{"formula": "wurtzite InSb", "sg": "P63mc", "xc": "WC", "second-order elastic constant C44 [GPa]": 16.22, "νH": 0.303, "Vickers hardness predicted by an empirical model [GPa]": 2.977, "polycrystalline longitudinal sound velocity [km s⁻¹]": 3.524, "transverse elastic wave velocity in the polycrystal [km s⁻¹]": 1.874, "θD from the mean sound velocity [K]": 190.6, "experiment": "InSb (F-43m): Poisson's ratio 0.298 (isotropic average of measured elastic constants), longitudinal speed of sound 3.66 km/s (298 K), transverse speed of sound 1.91 km/s (293 K), Debye temperature 202 K; InSb (sphalerite, F-43m): Vickers hardness 220 kgf/mm², or 2.16 GPa (square pyramid, H50)"}
{"formula": "FeI2", "case": "sheet, -2% uniaxial strain along a shortest lattice vector", "xc": "SevenNet-l3i5 (machine-learned potential)", "ΔE vs. the undeformed cell [meV/atom]": -30.82, "in-plane uniaxial stress (+ tensile, − compressive) [N/m]": 0.941}
{"formula": "YGaAl₂N₄", "sg": "P4̄2m", "xc": "HSE", "calculated band gap [eV]": 3.11}
{"formula": "brookite titanium dioxide", "sg": "Pbca", "case": "under uniaxial strain of -3% in the [001] direction", "xc": "Buckingham (force field)", "ΔE vs. the undeformed cell [meV/atom]": 6.323, "σ (uniaxial, tension positive) [GPa]": -6.444}
{"formula": "potassium bifluoride (KHF₂)", "sg": "I4/mcm", "case": "+1.2% (110) biaxial strain", "xc": "LDA", "ΔE vs. the undeformed cell [meV/atom]": 0.381, "avg. in-plane stress (+ = tension) [GPa]": 0.908}
{"formula": "In₃GaSe₂S₂", "sg": "R3m", "case": "+3% (0001) biaxial strain", "xc": "BLYP+D3", "ΔE vs. the undeformed cell [meV/atom]": 11.27, "avg. in-plane stress (+ = tension) [GPa]": 2.050}
{"formula": "Ba2HfPbO6", "sg": "P4/mmm", "xc": "MACE-MPA-0 (machine-learned potential)", "VRH shear modulus G [GPa]": 71.14, "Young's modulus E in the Hill approximation [GPa]": 179.8}
{"formula": "potassium hexafluorosilicate (K₂SiF₆)", "sg": "Fm3̄m", "case": "-1% (111) biaxial strain", "xc": "LDA", "mean atomic volume [Å^3/atom]": 13.0, "experiment": "unstrained K2SiF6 (Fm-3m): volume 14.47 Å³/atom (diffraction)"}
{"formula": "Ge₂Sb₂Se₂Te₃", "sg": "Cm", "case": "-2.4% (001) biaxial strain", "xc": "GGA-PBEsol", "longest center-to-vertex distance in the Sb coordination polyhedron [angstrom]": 3.096, "(001) out-of-plane strain [%]": 1.346}
{"formula": "Co₃Cu₃Sn₂", "sg": "Pmm2", "case": "under uniaxial strain of -2.4% in the [100] direction", "xc": "GGA-PBEsol", "lattice parameter a [angstrom]": 4.138, "lattice parameter b [angstrom]": 5.349, "c [angstrom]": 4.643, "density ρ [g/cc]": 9.775, "nearest-neighbor distance averaged over all atoms [angstrom]": 2.532, "smallest first-neighbour distance of copper [angstrom]": 2.471}
{"formula": "HfSSe", "sg": "P21/m", "case": "+1.6% uniaxial strain along [001], other dimensions held", "xc": "PBE+D3(BJ)", "calculated band gap [eV]": 0.62}
{"formula": "wurtzite-derived zinc silicon nitride", "xc": "PBE0", "calculated band gap [eV]": 5.68}